Computed values

orthorhombic Pb₁₁Bi [Pmm2, orthorhombic], +1.6% uniaxial strain along [001], other dimensions held; optB88-vdW (remark: doubtful: the k-mesh, or the interpolation on it, may be too coarse); energy relative to the unstrained cell 1.743 meV/atom; uniaxial stress, positive in tension 0.940 GPa
LiAg2 [Fd-3m], -2% biaxial strain in the (001) plane; DFT-PBE; density 6.323 g/cm³; mean distance to the nearest neighbour 2.865 Å; shortest distance from Li to its first shell of neighbours 3.185 Å; longest distance from Li to its first shell of neighbours 3.363 Å; strain normal to the (001) plane 2.400 %
orthorhombic Zn₃O₂S [Imm2, orthorhombic], at 12 GPa; DFT-PBEsol; theoretical smallest direct gap 0.618 eV
CdTiPAs [R3m], +2% biaxial strain in the (0001) plane, other dimensions held; DFT-PBEsol; mean distance to the nearest neighbour 2.414 Å; shortest distance from As to its first shell of neighbours 2.545 Å; longest distance from As to its first shell of neighbours 2.762 Å
trigonal InB₃N₄ [P3m1, trigonal]; DFT-PBE; density of states within about 0.2 eV of the Fermi level 0.164 states/eV per atom
rhombohedral CrZr₃N₄ [R-3m, rhombohedral], on the lattice of CrNb3N4; DFT-PBE; spin polarisation near the Fermi level -21.96 %
monoclinic MgZn₂O₃ [Cc, monoclinic], -3% uniaxial strain along [001]; MACE-MPA-0 (machine-learned potential); energy relative to the unstrained cell 4.005 meV/atom; uniaxial stress, positive in tension -3.421 GPa
monoclinic TaNS [C2/m, monoclinic]; DFT-r2SCAN; density 6.436 g/cm³; mean distance to the nearest neighbour 2.062 Å; lattice constant a 12.82 Å; lattice constant b 3.861 Å; lattice constant c 9.486 Å; β of the conventional cell 93.85 °
orthorhombic Ni₅Al₃ [Cmmm, orthorhombic], -2% biaxial strain in the (001) plane; DFT (LDA); energy relative to the unstrained cell 9.441 meV/atom; mean in-plane stress, positive in tension -7.089 GPa
trigonal Cd₅HgS₃Se₃ [P3m1, trigonal]; revPBE; volume 28.4 Å³ per atom
monoclinic ordered Sc₀.₅In₀.₅N [C2/m, monoclinic], -2% biaxial strain in the (001) plane; DFT-PBEsol; lattice constant a 13.82 Å; lattice constant b 3.183 Å; lattice constant c 6.487 Å; density 6.737 g/cm³; mean distance to the nearest neighbour 2.221 Å; shortest distance from In to its first shell of neighbours 2.238 Å
orthorhombic CuHgSBr [Pmma, orthorhombic], +2% biaxial strain in the (100) plane; DFT-PBE; volume 25.5 Å³ per atom [lab value: unstrained CuHgSBr (Pmma): volume 23.77 Å³/atom (diffraction)]